crystal & symmetry & case & functional & remark & result & measured \\
\hline
Nb3W3C2N4 & Cm & - & DFT (r2SCAN) & - & theoretical band gap 0.00 eV & - \\
CuPt-ordered Ga2PAs & R3m & +0.75% biaxial strain in the (11-20) plane & PET-OMat-S (machine-learned potential) & - & volume 22.6 Å³ per atom & - \\
Ba2TiSnO6 & Fm-3m & +0.8% biaxial strain in the (001) plane & DFT-PBEsol & - & volume 13.4 Å³ per atom & - \\
hexagonal CdZr$_{4}$GeC$_{2}$ & P-6m2 & - & PW91 & - & density of states within about 0.2 eV of the Fermi level 0.503 states/eV per atom & - \\
tetragonal ordered Ga$_{0.5}$Al$_{0.5}$P & P-4m2 & under uniaxial strain of +1.5% in the [100] direction, other dimensions fixed & PBE+D3(BJ) & - & energy relative to the unstrained cell 2.212 meV/atom; uniaxial stress, positive in tension 2.303 GPa & - \\
FeCr2S4 & Fd-3m & - & DFT-PBEsol & - & density of states within about 0.4 eV of the Fermi level 0.520 states/eV per atom; spin polarisation near the Fermi level 77.94 %; largest spin moment on one atom 2.664 μB & ordered moment = 4.2 μB (powder, for Fe, neutron diffraction) \\
tetragonal ZnCd$_{2}$S$_{3}$ & I-4m2 & - & DFT (r2SCAN) & - & mean electron mass 0.17 electron masses & - \\
trigonal Cu$_{5}$Co & P-3m1 & - & MACE-MPA-0 (machine-learned potential) & - & elastic constant C44 42.90 GPa; Poisson's ratio (Hill average) 0.331; longitudinal speed of sound in a polycrystal 4.836 km/s; transverse speed of sound in a polycrystal 2.428 km/s; elastic Debye temperature 356.0 K & - \\
trigonal magnesium tin nitride & P3m1 & - & r²SCAN+rVV10 & - & volume 13.9 Å³ per atom & - \\
Sn2CO2 & - & sheet, +1.5% biaxial strain in its plane & HSE06@PBE & - & ionization potential 7.91 eV & - \\
tetragonal LiH$_{2}$N & - & under 4 GPa & HSE06@PBE & - & theoretical band gap 5.36 eV & - \\
Ca2AuAgSb4 & P-4m2 & on the lattice of La2AuAgSb4 & vdW-DF-cx+U & - & theoretical band gap 0.00 eV & - \\
hexagonal NbTa$_{2}$N$_{3}$ & P-6 & - & DFT-PBEsol & - & volume 11.2 Å³ per atom & - \\
orthorhombic Pb$_{4}$CoKRb$_{2}$ & Pmmn & - & DFT-PBE & - & largest spin moment on one atom 1.440 μB & - \\
delafossite CuInO2 & R-3m & +2.25% biaxial strain in the (0001) plane & PET-OMAD-S (machine-learned potential) & without LO-TO splitting & top optical phonon 643 cm⁻¹ & unstrained CuInO2 (3-layer polytype, R-3m): highest zone-centre phonon = 678 cm⁻¹ (powder, Raman) \\
trigonal NiFe$_{2}$ & P-3m1 & - & LDA (VWN) & - & net moment 1.72 μB per atom & - \\